Calculated properties

orthorhombic Si2CN4(100) surface (Aea2, orthorhombic), film thickness 8.3 Å by DFT-PBEsol -> CBM depth below vacuum 2.95 eV
MgGeN2 (P3m1), (11-20) surface, 16.0 Å film by DFT-PBEsol -> CBM depth below vacuum 4.06 eV
rhombohedral cadmium(II) chloride (CdCl2) (R-3m, rhombohedral), 2D slab, 1 monolayer by revPBE+D3(BJ) -> CBM depth below vacuum 3.85 eV
trigonal Sn2GeSeTe2(11-20) surface (P3m1, trigonal), film thickness 6.5 Å by DFT-PBE -> CBM depth below vacuum 4.15 eV
monoclinic BiSbSeTe2 (C2/m, monoclinic), 2D slab, 1 monolayer by PBE+D3(BJ) -> CBM depth below vacuum 4.36 eV
t-zirconium dioxide(100) surface, film thickness 3.6 Å by DFT-PBEsol -> CBM depth below vacuum 2.76 eV [lab value: ZrO2 (phase not stated): electron affinity 2.5 eV]
tetragonal SnSi2(100) surface (I4_1/amd, tetragonal), 8.2 Å slab, dangling bonds saturated with H by DFT-PBEsol -> CBM depth below vacuum 3.75 eV
rhombohedral GeSb2Se2Te2 (R3m, rhombohedral), 2D slab, N = 2 layers by rev-vdW-DF2 (remark: doubtful) -> CBM depth below vacuum 5.73 eV
In2TeSe, 2D slab by PBE+D3(BJ) (remark: doubtful) -> CBM depth below vacuum 3.94 eV
hexagonal CaCdGeP2(11-20) surface (P6_3mc, hexagonal), film thickness 5.9 Å by DFT-r2SCAN -> CBM depth below vacuum 4.74 eV
rhombohedral Ga2TeSe (R3m, rhombohedral), 2D slab, N = 3 layers by optB86b-vdW (remark: doubtful) -> CBM depth below vacuum 4.07 eV
alpha-GeSe (Pnma), sheet, 4 layers by HSE06@PBE -> CBM depth below vacuum 3.51 eV [lab value: GeSe (Pnma): electron affinity 4.27 eV (ionisation energy less the band gap)]
PbSnO2, 2D slab by DFT-PBEsol -> CBM depth below vacuum 2.24 eV
KI (Fm-3m), (001) surface, 17.5 Å film by DFT-PBEsol -> CBM depth below vacuum 1.75 eV [lab value: KI (Fm-3m): electron affinity 1.2 eV]
orthorhombic In2PBr (Pmn2_1, orthorhombic), 2D slab, 1 monolayer by HSE06@PBE -> CBM depth below vacuum 5.15 eV
monoclinic Ga4TeSeS2 (Cm, monoclinic), 2D slab, 1 monolayer by DFT (LDA) (remark: doubtful) -> CBM depth below vacuum 4.48 eV
molybdenum diselenide (MoSe2), 2D slab by DFT-PBE -> CBM depth below vacuum 3.66 eV
orthorhombic In3PAs2(010) surface (Imm2, orthorhombic), film thickness 19.2 Å by TPSS -> CBM depth below vacuum 4.22 eV
InN (F-43m), (110) surface, 7.1 Å film by DFT-PBE -> CBM depth below vacuum 4.66 eV [lab value: InN (P63mc): electron affinity 5.7 eV]
1T-PtSSe, 2D slab, 1 monolayer by DFT (LDA) (remark: doubtful) -> CBM depth below vacuum 5.09 eV
Sb4Se3Te3, 2D slab by DFT-r2SCAN (remark: doubtful) -> CBM depth below vacuum 4.55 eV
InGaS2, sheet by DFT-PBE (remark: doubtful) -> CBM depth below vacuum 4.32 eV
rhombohedral MgCdSe2(11-20) surface (R3m, rhombohedral), film thickness 4.3 Å by PBE+D3(BJ) -> CBM depth below vacuum 3.44 eV
monoclinic HfTiN2Cl2 (P2_1/m, monoclinic), 2D slab, 1 monolayer by PBE+D3(BJ) -> CBM depth below vacuum 5.20 eV
orthorhombic ScInAlN3(010) surface (Imm2, orthorhombic), film thickness 6.7 Å by DFT-PBEsol -> CBM depth below vacuum 2.90 eV
α-vanadium(V) oxide(010) surface, film thickness 5.8 Å by DFT-PBEsol -> CBM depth below vacuum 5.05 eV [lab value: V2O5 (Pmmn): electron affinity 6.46 eV]
monoclinic WMoS2Te2 (Cm, monoclinic), 2D slab, N = 2 layers by HSE06@PBE -> CBM depth below vacuum 3.53 eV
tetragonal lithium indium oxide(001) surface, film thickness 7.0 Å by HSE06@PBE -> CBM depth below vacuum 4.10 eV
tetragonal zinc(II) selenide (ZnSe) (P4/nmm, tetragonal), 2D slab, N = 2 layers by DFT (LDA) -> CBM depth below vacuum 4.15 eV [lab value: ZnSe (cubic, F-43m): electron affinity 4.09 eV]
monoclinic Bi4Sb2STe8 (C2/m, monoclinic), 2D slab, 1 monolayer by DFT-r2SCAN -> CBM depth below vacuum 4.36 eV
HZO (HfZrO4), (010)-oriented film, thickness t ≈ 10 Å (ordered-cell indices), S substitution at the outermost O sites by DFT (LDA) -> CBM depth below vacuum 4.90 eV
orthorhombic niobium(V) oxide (Nb2O5) (Pmmn, orthorhombic), (010)-oriented surface, film thickness 19.5 Å by DFT-PBE -> CBM depth below vacuum 4.54 eV [lab value: Nb2O5 (phase not stated): electron affinity 4.25 eV]